Q: What does DFT-r2SCAN give for the (11-20) Al4Cu3 surface in R-3m (7.0 Å film)?
A: The avg. NN distance r_NN is 2.502 Å, the film thickness t from the outermost nuclear positions is 5.692 Å and the shortest interatomic contact is 2.448 Å.

Experimentally, bulk SnSe (orthorhombic layered Pmcn, Pnma) has a smallest direct gap of 1.05 eV (300 K, polarised white-light reflection/transmission).
Task: estimate the DFT-HSE06 result for the (001) rock salt tin(II) selenide surface in Fm-3m (14.9 Å film).
Answer: calculated minimum direct band gap 0.235 eV

Task: estimate the HISS result for the (110) surface of SrHOI in Pnma (9.2 Å film).
Answer: VBM depth below vacuum 6.80 eV

Task: estimate the DFT-PBEsol result for Ag3Ga2Zn3 in C2/m.
Answer: calculated band gap 0.00 eV

Task: estimate the DFT-r2SCAN result for BaInGa2Ge in C2 (remark: doubtful: it includes the strain energy of another functional's geometry).
Answer: ΔH_f -0.42 eV per atom

Q: What does r2SCAN+SOC give for the (11-20) Al2C2Ti3W surface in P3m1 (7.5 Å film)?
A: The density of states N(E) averaged over approximately E_F ± 0.2 eV is 0.544 states/eV per atom.

Q: What does HISS give for the (110) rock salt strontium sulphide surface in Fm-3m (8.4 Å film)?
A: The electron affinity χ is 1.61 eV.

Q: What does DFT-HSE06 give for the (110) surface of AgSn in I4/m (15.0 Å film)?
A: The density of states N(E) averaged over approximately E_F ± 0.2 eV is 0.338 states/eV per atom.

Task: estimate the DFT-r2SCAN result for TaWMo2Se8 in Cm.
Answer: density of states N(E) averaged over approximately E_F ± 0.4 eV 0.295 states/eV per atom

Task: estimate the DFT-r2SCAN result for Sr on the La site in Cs2LaLuS4 in P-3m1 (1 in 4) (remark: doubtful: the moment doesn't fit the electron count, so bands are partly filled on this k-mesh).
Answer: net spin magnetisation per cell 0.545 μB and maximum spin magnetic moment on a single atom 0.038 μB

Q: What does DFT-PBEsol give for AlFe2Hf in P4/mmm?
A: The density of states N(E) averaged over approximately E_F ± 0.4 eV is 1.038 states/eV per atom, the spin polarization ratio near the Fermi energy is -44.36 %, the polycrystalline shear modulus in the Voigt-Reuss-Hill approximation is 94.34 GPa, the modulus of elasticity (Hill average) is 241.6 GPa, the elastic constant C11 is 309.3 GPa and the elastic constant C12 is 120.1 GPa.

Q: What does DFT-HSE06 give for a neutral Cu antisite on the In site in CaCuIn in P31m (27-atom cell, from the pure elements) (remark: doubtful: it includes the strain energy of another functional's geometry)?
A: The defect formation energy is 0.86 eV.

Task: estimate the DFT-HSE06 result for Ca10Hg5In in Cmmm (close pair).
Answer: density of states N(E) averaged over approximately E_F ± 0.4 eV 0.696 states/eV per atom

Task: estimate the DFT-HSE06 result for a (11-20)-oriented surface of barium fluorotitanate (BaTiF6) in R-3m (14.8 Å film).
Answer: calculated minimum direct band gap 6.816 eV

Task: estimate the vdW-DF-C09 result for PSbSnZn in Cc.
Answer: calculated minimum direct band gap 0.172 eV

Task: estimate the DFT-r2SCAN result for the (110) CoCuPt2 surface in P4/mmm (7.6 Å film).
Answer: avg. NN distance r_NN 2.605 Å, film thickness t from the outermost nuclear positions 5.783 Å and shortest interatomic contact 2.589 Å